Benchmark for Li2CrF6 (P21/c)

### Volume
| source | value | notes |
|---|---|---|
| r2SCAN+U | 10.2 Å³/atom | calculated |
| experiment | 10.38 Å³/atom | diffraction |